Calculated properties

K2V3O5 (Cm, monoclinic) by r2SCAN+U => largest atomic moment 1.81 μB, magnetisation 0.00 T, size of the spin polarisation at Fermi level 0.0 %, lead of parallel spins over the best other order -68 meV per magnetic atom
EuSO4 (Cmcm, orthorhombic) by r2SCAN+rVV10 (remark: the magnetic order is undecided) => largest atomic moment 6.77 μB, magnetisation 0.96 T, lead of parallel spins over the best other order 0.0 meV per magnetic atom
Cr3OsO8 (C2/m) by r2SCAN => largest atomic moment 2.10 μB, magnetisation 0.00 T, size of the spin polarisation at Fermi level 0.0 %, lead of parallel spins over the best other order -46.1 meV per magnetic atom
K4MgCr2F11 (P4/mmm) by r2SCAN+U (remark: the magnetic order is undecided) => largest atomic moment 2.87 μB, magnetisation 0.31 T, lead of parallel spins over the best other order 0.0 meV per magnetic atom
half-Heusler MnPdSb (F-43m, cubic) by PBE => largest atomic moment 3.93 μB, magnetisation 0.79 T, size of the spin polarisation at Fermi level 47 %, lead of parallel spins over the best other order 122 meV per magnetic atom; vs experiment: ordered moment = 3.95 μB (half-Heusler, for Mn, spin moment only, XMCD sum rules), net moment = 1.32 μB/atom
Co2Cr3RhS8 (R-3m, rhombohedral) by r2SCAN => largest atomic moment 2.65 μB, magnetisation 0.14 T, lead of parallel spins over the best other order -72 meV per magnetic atom
RbCoCrF6 (F-43m, cubic) by r2SCAN+U => largest atomic moment 2.66 μB, magnetisation 0.55 T, lead of parallel spins over the best other order 9 meV per magnetic atom
CeNi5Sb3 (Cmcm) by r2SCAN (remark: the magnetic order is undecided) => largest atomic moment 1.09 μB, magnetisation 0.10 T, size of the spin polarisation at Fermi level 6 %, lead of parallel spins over the best other order 1 meV per magnetic atom
Mg5Mn2O7 (I4/mmm, tetragonal) by r2SCAN => largest atomic moment 4.10 μB, magnetisation 0.00 T, lead of parallel spins over the best other order -112 meV per magnetic atom
CeAu2Sn (Fm-3m, cubic) by r2SCAN => largest atomic moment 0.92 μB, magnetisation 0.00 T, size of the spin polarisation at Fermi level 0.0 %, lead of parallel spins over the best other order -12 meV per magnetic atom
Eu2NBr (R-3m, rhombohedral) by r2SCAN (remark: the magnetic order is undecided) => largest atomic moment 6.67 μB, magnetisation 1.82 T, size of the spin polarisation at Fermi level 100 %, lead of parallel spins over the best other order 1 meV per magnetic atom
MoFe4Si3 (Im-3m) by PBE => largest atomic moment 0.76 μB, magnetisation 0.00 T, size of the spin polarisation at Fermi level 0.0 %, lead of parallel spins over the best other order -11 meV per magnetic atom
ScFe2Co3 (R3m, rhombohedral) by r2SCAN => largest atomic moment 3.19 μB, magnetisation 1.48 T, size of the spin polarisation at Fermi level 68 %, lead of parallel spins over the best other order 166 meV per magnetic atom
Li2FeCrO4 (P-4m2, tetragonal) by r2SCAN => largest atomic moment 3.87 μB, magnetisation 0.00 T, lead of parallel spins over the best other order -63.2 meV per magnetic atom
LaFeCoSi2 (I-4m2) by r2SCAN => largest atomic moment 1.42 μB, magnetisation 0.00 T, size of the spin polarisation at Fermi level 0.0 %
Fe2Se3 (C2/m) by r2SCAN => largest atomic moment 3.10 μB, magnetisation 0.00 T, lead of parallel spins over the best other order -458 meV per magnetic atom
CoMnTeO6 (P4_2nm, tetragonal) by r2SCAN+U => largest atomic moment 2.81 μB, magnetisation 0.75 T, lead of parallel spins over the best other order 15.7 meV per magnetic atom
NpBe2Si2 (C2/m, monoclinic) by r2SCAN (remark: the magnetic order is undecided) => largest atomic moment 3.52 μB, magnetisation 0.00 T, size of the spin polarisation at Fermi level 0.0 %, lead of parallel spins over the best other order -3 meV per magnetic atom
Rb2GdCl5 (Cmcm, orthorhombic) by r2SCAN+rVV10 (remark: the magnetic order is undecided) => largest atomic moment 6.96 μB, magnetisation 0.33 T, lead of parallel spins over the best other order 0.0 meV per magnetic atom
FeNi3Be4 (P4/mmm, tetragonal) by r2SCAN => largest atomic moment 2.36 μB, magnetisation 0.36 T, size of the spin polarisation at Fermi level 11 %, lead of parallel spins over the best other order 5.7 meV per magnetic atom
LiNi(SeO4)2 (P-1) by r2SCAN => largest atomic moment 0.91 μB, magnetisation 0.00 T, lead of parallel spins over the best other order -1 meV per magnetic atom
YNb3O6 (Immm, orthorhombic) by r2SCAN => largest atomic moment 0.37 μB, magnetisation 0.00 T, lead of parallel spins over the best other order -4 meV per magnetic atom
MnFeIrO4 (Imma, orthorhombic) by r2SCAN => largest atomic moment 3.84 μB, magnetisation 0.00 T, size of the spin polarisation at Fermi level 100 %, lead of parallel spins over the best other order -177 meV per magnetic atom
Fe3Te (Pmmn, orthorhombic) by r2SCAN+rVV10 (remark: the magnetic order is undecided) => largest atomic moment 2.93 μB, magnetisation 1.40 T, size of the spin polarisation at Fermi level 5 %, lead of parallel spins over the best other order 2 meV per magnetic atom